Simulation summary

ZrSi3O8 in P3, -0.8% strain applied along the [0001] axis by r2SCAN → calculated bandgap energy 5.74 eV
GaAl3O6 in R-3, +1% biaxial strain in the (0001) plane by MACE-MPA-0+D3(BJ) (machine-learned potential) → average volume per atom 9.5 Å³/atom
LiAlO2 in R-3m by PBE → average volume per atom 10.0 Å³/atom; vs experimental value: LiAlO2 (P41212): volume = 10.52 Å³/atom (diffraction)
chalcopyrite ZnSnAs2 by WC (remark: doubtful) → G_Hill 29.47 GPa, VRH-averaged elastic modulus E 76.93 GPa, c11 89.38 GPa, c12 51.69 GPa, c13 53.74 GPa, c33 96.03 GPa; vs experimental value: Young's modulus = 97.7 GPa
MgGeN2 in R-3m by vdW-DF-C09 → c13 44.90 GPa, c33 411.3 GPa, c44 134.6 GPa, polycrystalline Poisson's ratio ν (Hill average) 0.171, longitudinal acoustic velocity (polycrystalline average) 8.586 km/s, polycrystalline shear wave velocity 5.410 km/s
CaGaSnH in P3m1 by HSE06 → calculated minimum direct band gap 1.413 eV
InScO3 in R32 by PBE (remark: without LO-TO splitting) → highest phonon wavenumber at q = 0 (without LO–TO splitting) 592 cm-1
Ga8Se5S3 in Pm by PET-OMat-S+D3(BJ) (machine-learned potential) → formation enthalpy -0.61 eV atom⁻¹
ScBiFe2O6 in R3, ferromagnetic order by PBEsol → calculated bandgap energy 0.00 eV
HfSiC2 in P3m1 by MACE-MPA-0 (machine-learned potential) (remark: doubtful: it relaxed to a cell whose proportions differ from the given one's by over 8%) → c44 50.72 GPa
Al3As2Sb in P3m1 by PET-OMat-S (machine-learned potential) → average volume per atom 25.7 Å³/atom
Sb2STe2 in Cm, under 1.5 GPa pressure by rev-vdW-DF2 → average volume per atom 28.6 Å³/atom